Calculated properties

When unstrained PbFe0.5Nb0.5O3 (perovskite, Cm) is measured, the band gap is 2.55 eV (powder, UV-Vis spectroscopy). With DFT (PBE), we obtain for Pb2FeNbO6 in P4/mmm (-1% uniaxial strain along [001]) (remark: not the ground state) a computed band gap of 0.00 eV.
Calculations on cubic CaZrO3 in Pm-3m (at 1.5 GPa) with GW (G₀W₀@PBE) yield a computed band gap of 5.03 eV.
Experiment gives GaAlO3 (alloy, R-3c) a band gap of 6.45 eV (film, XPS energy-loss onset). With DFT (PBEsol), we obtain for monoclinic gallium aluminum oxide (GaAlO3) in #8 (+3% (100) biaxial strain, out-of-plane dimension fixed) a computed band gap of 2.66 eV.
In experiments on Si0.5Ge0.5 (alloy, amorphous), the optical gap is 1.43 eV (film, hydrogenated a-Si,Ge:H, about 50 at.% Ge, magnetron sputtered, Tauc plot). With optB88-vdW, we obtain for monoclinic ordered Si0.5Ge0.5 in #9 (ε_biax = -2% in the (010) plane) a computed band gap of 0.35 eV.